Calculated properties

Formula  Space group  System  Functional  Remark  Cell volume per atom [A^3/atom]  experimental value
tetragonal Cs2MgSnTe4  I-42m  -  DFT-HSE06  -  41  -
CaMn3SiGe3O12  R-3  -  DFT-PBEsol  not the ground state  10  -
fcc nickel  -  +0.5% biaxial strain in the (110) plane  DFT-PBEsol  -  10  unstrained Ni (Fm-3m): volume = 10.94 Å³/atom (293 K, diffraction)
VWNi8  Pmmm  -  DFT-PBEsol  -  11  -
tetragonal VFe2Ni3  P4/mmm  +2.4% biaxial strain in the (001) plane  MACE-MPA-0 (machine-learned potential)  -  12  -
MnPd4Au  P-1  -  SevenNet-l3i5 (machine-learned potential)  -  16  -
tetragonal Zn2GeVAs4  I-42m  -  DFT-r2SCAN  not the ground state  22  -
PuIn3  P4/mmm  -  DFT-PBEsol  not the ground state  24  -
tetragonal La2CoO4  I4/mmm  -  DFT-PBEsol  doubtful  13  La2CoO4 (Cmce): volume = 13.50 Å³/atom (diffraction)
orthorhombic KNp2Te6  Immm  -  DFT-r2SCAN  -  36  -
triclinic AlPO2Se2  P1  -  AM05  -  22  -
C3H5ClN2S  P21/c  -  MACE-MPA-0+D3(BJ) (machine-learned potential)  doubtful: it relaxed to a cell whose proportions differ from the given one's by over 8%  13  -
orthorhombic MgGa2SnN4  Pmm2  -1.2% uniaxial strain along [010]  DFT-HSE06  -  13  -
KLiZn3O4  Cm  -  DFT-PBEsol  -  12  -
triclinic NbWB2  P1  P1 order with 55% unlike pairs  DFT-PBEsol  doubtful: it relaxed to a cell whose proportions differ from the given one's by over 8%  11  -
tetragonal Sr2PtAuAl12  I4/mmm  -  DFT-HSE06  -  20  -
BaSr3Pb4Bi4S2  Amm2  -  DFT-PBEsol  -  36  -
CsKMgPb  Ama2  -  DFT-r2SCAN  -  45  -
hexagonal TiZnAl  P63/mmc  -2% uniaxial strain along [1-100]  DFT-HSE06  -  15  -
orthorhombic TiAu4  Pnma  +0.75% biaxial strain in the (001) plane  DFT-r2SCAN  -  17  -
CuMnOF3  P21  -  PBE+U  -  13  -
HfZr7  Immm  -  PET-OMAD-S (machine-learned potential)  -  22  -
tetragonal CaCuO2  P4/mmm  -  DFT-PBEsol  -  12  -
monoclinic HfRh2Al5  Cm  -  DFT-HSE06  -  16  -